Calculated properties

crystal	space group	functional	volume [Å3/atom]	lab value
barium tellurite	R3m, #160	r2SCAN+rVV10	17	BaTeO3 (P21/m): volume = 18.76 Å³/atom (diffraction)
holmium niobium carbide HoNbC2	Fd-3m, #227	DFT (r2SCAN)	13	-